Simulation summary

Formula, Space group, Case, Method, Calculated energy gap [eV], experimental value
BiVO₄, P4/nbm, "biaxial ε∥ = -1%, (001) plane", HSE06 hybrid DFT, 2.3, -
cubic SrZrO3, Pm-3m, -, HSEsol, 4.8, -
ZrTiSe₄, R3̄m, -, r²SCAN+rVV10, 0.0, -
Sn₃SiGe₄, Amm2, -, PBE+SOC, 0.0, -
Hf₂ZrTiS₈, -, isolated sheet, HSEsol, 1.5, -
InAl₇N₈, P4/mmm, "biaxial ε∥ = +1%, (001) plane", PBE+D3(BJ), 2.5, -
CsCdBr3, P63/mmc, "+2% uniaxial strain along [11-20], other dimensions held", PBE+D3(BJ), 2.9, unstrained CsCdBr3 (P63/mmc): optical gap 4.1 eV (experimental value quoted from earlier work)
HfZrGe₂Se₈, C222, -, DFT (PBE), 0.0, -